Measurements on AgGaSe2 (I-42d) find a highest zone-centre phonon of 254.8 cm⁻¹ (Raman scattering). When AgGaSe2 (AGSe) (P-4m2) is calculated with r2SCAN meta-GGA (remark: without LO-TO splitting), the highest optical phonon frequency at Γ is 270 cm-1.
When Ga7AlN5As3 (P3m1) is calculated with DFT (PBEsol), the lattice parameter along the a axis is 6.961 Å, the length of lattice vector c is 5.713 Å, the mass density is 5.609 g/cm3, the mean nearest-neighbor separation is 2.041 Å, the shortest Al–neighbor distance in the first coordination shell is 2.029 Å and the longest Al bond length in the first coordination shell is 2.031 Å.
When stibnite (antimony sulfide) (+4.5% equibiaxial strain in (001)) is calculated with DFT-LDA (remark: without LO-TO splitting), the highest optical phonon frequency at Γ is 314 cm-1.
We ran DFT (PBEsol) on NaScTi2O6 (R3) and found that its average electronic part of the relative permittivity is 5.698, its directionally averaged long-wavelength refractive index is 2.387 and its extraordinary minus ordinary refractive index is -0.139.
We ran DFT (PBEsol) on CsGaH4 (F-43m) and found that its E_f is -0.2 eV per atom.
We ran HSE06 hybrid DFT on Y2RuAgC (P4/mmm) and found that its E_f is -0.5 eV per atom.
When MnCo3 (Pm-3m) is calculated with DFT-LDA, the E_f is 0.0 eV per atom.
When ZrSi7 (Fm-3m) is calculated with r2SCAN meta-GGA, the mass density is 3.985 g/cm3, the mean nearest-neighbor separation is 2.768 Å, the lattice parameter along the a axis is 7.828 Å and the average of the 12 shortest interatomic distances from the Si site is 2.768 Å.